First-principles data

Ca2AlO3Br (P4/nmm, #129) | HSE | V/N: 15.5 Å^3/atom
GdMoO4F (P21/c, #14) | r2SCAN+U (remark: the magnetic order is undecided) | maximum local magnetic moment: 6.86 Bohr magnetons | volume magnetization μ_0M: 0.00 T | energy of the lowest non-ferromagnetic order relative to the ferromagnetic state: 0.0 meV per magnetic atom
ZnPo (F-43m, #216) | r2SCAN+rVV10 | V/N: 31.1 Å^3/atom; vs observed: volume 31.39 Å³/atom (diffraction)
Na2Cd(SO4)2 (C2/c, #15) | r2SCAN+rVV10 | electron DOS mass: 0.56 m_e | density of states effective mass of holes m_dh: 5.37 m_e | smallest splitting between the lowest and next conduction bands near the conduction band minimum: 1.34 eV | smallest principal value of the conduction-band effective mass tensor: 0.47 m_e | heaviest principal electron mass: 0.64 m_e | energy separation between the CBM and the opposite-spin conduction band edge: 0.00 eV
MnGaAl2 intermetallic (P42/mnm, #136) | r²SCAN | maximum local magnetic moment: 1.83 Bohr magnetons | volume magnetization μ_0M: 0.00 T | absolute spin polarisation at the Fermi level: 0.00 % | energy of the lowest non-ferromagnetic order relative to the ferromagnetic state: -23 meV per magnetic atom
rubidium silver vanadium selenide (Rb2AgVSe4) (Fddd, #70) | HSE | calculated lowest direct bandgap: 2.10 eV
YIn(AsO4)2 (I-4m2, #119), compare: mixture | PBEsol against the same mixture relaxed again | energy above the competing phase assemblage at the GGA-PBEsol level: 42 meV atom⁻¹
molybdenum aluminum nitride (Mo3Al2N) (P4132, #213), neutral N vacancy, N-rich | r²SCAN | E_form: 1.29 eV
AcPt2In (Pnma) | r²SCAN | V/N: 23.8 Å^3/atom
Si2BAs (I-42d, #122) | HSE | calculated electronic band gap: 0.63 eV
Sc3Sb2S (P-3m1) | r²SCAN | bulk elastic modulus: 78 GPa
La5GaSn2 intermetallic (I4/mcm, #140), (1 1 1)-oriented surface | r²SCAN | work function: 3.07 eV
half-Heusler LiGaSn (1 0 0) | r2SCAN+rVV10 | γ_surf: 0.96 J/m2
Li7O2BrCl2 (I4/mmm, #139) | r²SCAN | formation energy: -1.95 eV atom⁻¹
vanadium silicide (V5Si4) (P41212, #92), (1 0 0)-oriented surface | GGA-PBEsol | work function: 4.55 eV
OsSbTe (P21/c) | r²SCAN | V/N: 22.6 Å^3/atom
praseodymium cobalt silicide (PrCoSi) (P4/nmm, #129) | r²SCAN | shear elastic modulus: 39 GPa | elastic modulus: 97 GPa
zirconium tin oxide (Zr3SnO8) (P-43m, #215) | r²SCAN | bulk elastic modulus: 224 GPa
ordered CdTe0.5S0.5 (R3m, #160) | r2SCAN+rVV10 | density: 5.40 g/cm^3 | energy above the lowest-energy combination of other phases: 52 meV atom⁻¹ | energy of cohesion: 2.66 eV atom⁻¹
ordered Mg0.25Zn0.75O (Cm, #8) | a search for hops corrected in HSE06 (with a learned potential, which alone relaxed some or all structures) | copper interstitial migration energy along the most favorable pathway (HSE06): 0.435 eV
La5CuBi3 (P63/mcm) | GGA-PBEsol | formation energy: -0.78 eV atom⁻¹
radium zirconium oxide (Ra4Zr3O10) (I4/mmm, #139) | the study of doping limits (r2SCAN, against HSE06's band edges) | n-type Fermi-level limit below E_C: -0.27 eV | p-type dopability limit above the valence band edge: 1.01 eV
Bi2AsTe (R-3m, #166) | r2SCAN+rVV10 | density: 8.73 g/cm^3 | energy above the lowest-energy combination of other phases: 96 meV atom⁻¹ | energy of cohesion: 2.71 eV atom⁻¹ | Fermi-level density of states: 0.51 per eV per atom
Er2Pd5Au5 intermetallic (C2/m, #12) | r²SCAN | shear elastic modulus: 42 GPa | elastic modulus: 115 GPa